OFR2 predicts that ordered Ga0.6Al0.4P0.4Sb0.6 (Cm) (remark: doubtful: it includes the strain energy of another functional's geometry) has a formation energy of -0.31 eV atom⁻¹. LDA gives Y2SSe2 (C2/m) a formation energy of -2.12 eV atom⁻¹. r2SCAN gives Y2IrIn (P4/mmm) a formation energy of -0.78 eV atom⁻¹. PET-MAD-S 1.6 (machine-learned potential) predicts that magnesium bismuth nitride (Mg2BiN) (R-3m) has a formation energy of -0.63 eV atom⁻¹. PET-OMat-S (machine-learned potential) gives TaNbN2 (P-62m) a formation energy of -1.18 eV atom⁻¹. LDA predicts that a sheet of SnHgSe2 (R3m) (1 layer) (remark: doubtful: it includes the strain energy of another functional's geometry) has a formation energy of -0.10 eV atom⁻¹. optB88-vdW predicts that yttrium iridium silicide (Y2IrSi2) (P4/mbm) (remark: doubtful: it includes the strain energy of another functional's geometry) has a formation energy of -0.98 eV atom⁻¹. PBEsol gives Ga2AlN2P (Imm2) a formation energy of -0.54 eV atom⁻¹. MACE-MPA-0+D3(BJ) (machine-learned potential) predicts that a sheet of HfZrTi2S8 (C2/m) (1 layer) has a formation energy of -1.42 eV atom⁻¹. PBEsol gives LaBiO2Se (P2_1/m) a formation energy of -2.05 eV atom⁻¹. PBEsol gives ordered Hf2.5Zr0.5ZnO (Amm2) a formation energy of -1.20 eV atom⁻¹. PBEsol gives Ca3Hf2TiIr3Ga3 (Imm2) a formation energy of -0.45 eV atom⁻¹. PET-MAD-S 1.6+D3(BJ) (machine-learned potential) predicts that cesium thorium iodide (Cs2ThI6) (P-3m1) has a formation energy of -1.92 eV atom⁻¹. PBEsol gives the Sc-Ga-Sn compound Sc2GaSn3 (I4_1/amd) a formation energy of -0.56 eV atom⁻¹. rev-vdW-DF2 gives Ta2WTe4S2 (Cm) a formation energy of -0.49 eV atom⁻¹. r2SCAN+D3(BJ) gives SnPtSSe3 (Cm) a formation energy of -0.48 eV atom⁻¹. MACE-MPA-0 (machine-learned potential) predicts that LuPO4 (lutetium phosphate) (P4/nbm) has a formation energy of -3.05 eV atom⁻¹. As measured, LuPO4 (I41/amd) has a formation enthalpy of -1956 kJ/mol (powder, 298.15 K, oxide-melt solution calorimetry). r2SCAN gives a sheet of WReSe2S2 a formation energy of -0.48 eV atom⁻¹. HSE06 predicts that the Nb-Mo compound Nb3Mo13 (Pm-3m) has a formation energy of -0.08 eV atom⁻¹. LDA predicts that zirconium cobalt silicide (ZrCoSi) (P2_1/m) (remark: doubtful: it includes the strain energy of another functional's geometry) has a formation energy of -0.86 eV atom⁻¹. vdW-DF3-opt1 gives Nb2CuCS2 (P3m1) (remark: doubtful: it includes the strain energy of another functional's geometry) a formation energy of -0.87 eV atom⁻¹. SCAN gives CdNb2O6 (cadmium metaniobate) (Amm2) (remark: doubtful: it includes the strain energy of another functional's geometry) a formation energy of -2.45 eV atom⁻¹. PET-OMat-S (machine-learned potential) gives platinum nickel germanide (PtNi3Ge4) (Pm) a formation energy of -0.33 eV atom⁻¹. PET-OMAD-S (machine-learned potential) gives ordered In2Te0.5S0.5 (C2/m) a formation energy of -0.23 eV atom⁻¹. HSE06 gives Ag5Se2S (Imm2) (remark: doubtful: it includes the strain energy of another functional's geometry) a formation energy of -0.05 eV atom⁻¹. PET-OMat-S (machine-learned potential) predicts that titanium hafnium germanide (Ti4HfGe3) (I4/mcm) has a formation energy of -0.59 eV atom⁻¹. LDA gives aluminum tin bromide (Al2SnBr6) (R3) (remark: doubtful: it includes the strain energy of another functional's geometry) a formation energy of -1.11 eV atom⁻¹. r2SCAN gives Mg4CdHgZn2Se8 (Pm) a formation energy of -1.05 eV atom⁻¹. r2SCAN predicts that Ti8C4NO3 (R-3m) has a formation energy of -1.88 eV atom⁻¹. r2SCAN gives ordered Hf0.5Ti0.5In0.5Al0.5 (I4/mmm) a formation energy of -0.35 eV atom⁻¹. PBEsol gives the Mn-Fe-Co compound Mn2Fe2Co (Fmmm) a formation energy of 0.10 eV atom⁻¹. PBEsol predicts that francium rubidium niobium telluride (Fr2RbNbTe4) (I-42m) has a formation energy of -0.71 eV atom⁻¹.